First-principles data

Task: estimate the RPBE result for Ga2InScN4 [No. 6] (remark: doubtful: it includes the strain energy of another functional's geometry).
Answer: formation energy -0.4 eV/atom

Task: estimate the PET-OMat-S (machine-learned potential) result for Pd6Te5Se [No. 155].
Answer: formation energy -0.3 eV/atom

Task: estimate the DFT-PBEsol result for IrRu [No. 123].
Answer: formation energy 0.0 eV/atom

Q: What does DFT (LDA) give for SnGeF4 [No. 4] (remark: doubtful: it relaxed to a cell whose proportions differ from the given one's by over 8%)?
A: The formation energy is -2.4 eV/atom.

Q: What does DFT-r2SCAN give for AuCu3-type Sn3Y [No. 221]?
A: The formation energy is -0.4 eV/atom.
Measurements on it find a formation enthalpy of -209.2 kJ/mol, or -0.5421 eV/atom (calorimetry).

Q: What does DFT-r2SCAN give for Co9Ag2Cu [Pm] (remark: doubtful: it includes the strain energy of another functional's geometry)?
A: The formation energy is 0.2 eV/atom.

Q: What does MACE-MPA-0 (machine-learned potential) give for HfTiO4 [I-4m2]?
A: The formation energy is -3.5 eV/atom.
Measurements on HfTiO4 (orthorhombic alpha-PbO2 type, disordered, Pbcn) find a formation enthalpy of -2034 kJ/mol, or -3.513 eV/atom (powder, 298 K, oxide-melt solution calorimetry with tabulated oxide enthalpies).

Q: What does DFT (LDA) give for a two-dimensional crystal of ZnPbTe2 [No. 186] (layer count 1)?
A: The formation energy is -0.1 eV/atom.